DFT results

AuCu<sub>3</sub> in No. 166
functional: DFT-PBEsol
volume per atom: 13 Å3/atom
experiment: AuCu3 (Pm-3m): volume 13.08 Å³/atom (diffraction)